First-principles data

LDA run on U2PtC2 (space group I4/mmm) finished: N(E) within ~0.2 eV of E_F = 1.834 states/eV per atom, spin polarisation in the vicinity of the Fermi level = 59.13 %, maximum site-projected spin moment = 0.778 μB
mBEEF run on In2BSbAs2 (space group Imm2), uniaxial strain ε = -0.5% along [100] finished: N(E) within ~0.2 eV of E_F = 0.100 states/eV per atom
PBEsol run on Ag7Tl (space group Fm-3m) (remark: doubtful: the k-mesh, or the interpolation on it, may be too coarse) finished: N(E) within ~0.2 eV of E_F = 0.217 states/eV per atom
HSE06+D3(BJ) run on W2VS5Te (space group P3m1) finished: N(E) within ~0.2 eV of E_F = 0.047 states/eV per atom, spin polarisation in the vicinity of the Fermi level = 52.86 %, maximum site-projected spin moment = 1.102 μB
BEEF-vdW run on Cr2Ni2AgAu3 (space group Fmmm), on the lattice of Cr2Pd2AgAu3 finished: N(E) within ~0.2 eV of E_F = 0.849 states/eV per atom, spin polarisation in the vicinity of the Fermi level = 60.60 %, maximum site-projected spin moment = 3.714 μB
vdW-DF-C09 run on V6C3N (space group R3) finished: N(E) within ~0.2 eV of E_F = 0.664 states/eV per atom
MS2 run on Ca2Ni3As (space group R-3m) finished: N(E) within ~0.2 eV of E_F = 0.549 states/eV per atom
r²SCAN+SOC run on La4AsPTe2 (space group Pmm2) finished: N(E) within ~0.2 eV of E_F = 0.362 states/eV per atom
MS1 run on CdNbF6 (space group Fm-3m), lattice parameters set to PbNbF6 values (remark: doubtful: the average over energy may be far from the value at the Fermi level itself, and can even change the other way) finished: N(E) within ~0.2 eV of E_F = 1.595 states/eV per atom
LDA run on MnPd3 (space group P63/mmc) finished: N(E) within ~0.2 eV of E_F = 1.171 states/eV per atom, maximum site-projected spin moment = 3.791 μB [expt.: MnPd3 (phase not stated): ordered moment 4 μB (for Mn, neutron diffraction)]
HSE06 run on NbP2 (space group P6/mmm) finished: N(E) within ~0.2 eV of E_F = 0.527 states/eV per atom, mean Fermi speed = 7.995 10⁵ m/s
HSE06 run on LaPdCuZn (space group R3m) finished: N(E) within ~0.2 eV of E_F = 0.471 states/eV per atom, mean Fermi speed = 6.001 10⁵ m/s, G_VRH = 28.51 GPa, E_Hill = 75.69 GPa, C11 = 125.4 GPa, C12 = 59.14 GPa
HSE12s+SOC run on TiIr (space group P4/mmm), +1.8% shear strain between [001] and [100] finished: N(E) within ~0.2 eV of E_F = 0.595 states/eV per atom, mean Fermi speed = 5.491 10⁵ m/s, energy relative to the unstrained structure = 1.153 meV atom⁻¹, τ_shear = 1.446 GPa
SCAN run on WPt6Zn (space group P4/mmm) finished: N(E) within ~0.2 eV of E_F = 0.513 states/eV per atom
HSE06 run on L10 FePt finished: N(E) within ~0.2 eV of E_F = 0.355 states/eV per atom, spin polarisation in the vicinity of the Fermi level = -43.32 %, maximum site-projected spin moment = 3.374 μB [expt.: ordered moment 2.8 μB (for Fe, by neutron diffraction, on a bulk sample)]
MVS run on Cr4Zn2CS (space group P-3m1) (remark: not the ground state; doubtful) finished: N(E) within ~0.2 eV of E_F = 0.727 states/eV per atom, spin polarisation in the vicinity of the Fermi level = -4.17 %, maximum site-projected spin moment = 2.784 μB